Simulation summary

Compound; Symmetry; Case; Functional; Remark; Result; lab value
Mg₂Sc₂O₅ (magnesium scandium oxide); P6₃/mmc; -; PBEsol; without LO-TO splitting; top optical phonon 688 cm-1; -
Fe-Pt-Ni compound Fe₄PtNi; P6/mmm; (0001) in-plane biaxial strain of +1%; PBEsol; -; "density of states within about 0.2 eV of the Fermi level 1.282 states/eV per atom; spin polarisation near the Fermi level 32.27 %; largest spin moment on one atom 1.920 μB; orbital moment of the most magnetic element 0.050 μB; energy relative to the unstrained cell 3.233 meV/atom; mean in-plane stress, positive in tension 4.645 GPa"; -
NbZnNO; P4/nmm; -; r2SCAN; -; volume 11.0 Å³/atom; -
Ca-Y compound Ca₃Y; Cmmm; at 6 GPa; WC; -; "density of states within about 0.2 eV of the Fermi level 1.445 states/eV per atom; mean Fermi velocity 1.662 10⁵ m/s"; -
Pd-Zn compound Pd₅Zn₃; Cmmm; (010) in-plane biaxial strain of +3%; OFR2; -; computed band gap 0.00 eV; -
InSb (indium monoantimonide); Pmna; -3% [001] uniaxial strain; PET-MAD-S 1.6 (machine-learned potential); -; volume 27.5 Å³/atom; unstrained InSb (F-43m): volume 33.98 Å³/atom (diffraction)
CaF₂ (calcium difluoride); P4₂/mnm; -; PBEsol+U; -; volume 15.7 Å³/atom; CaF2 (Fm-3m): volume 13.50 Å³/atom (100 K, diffraction)
C11b Cr₂Al; I4/mmm; at 4 GPa; LDA; -; "density of states within about 0.2 eV of the Fermi level 0.854 states/eV per atom; mean Fermi velocity 2.748 10⁵ m/s"; -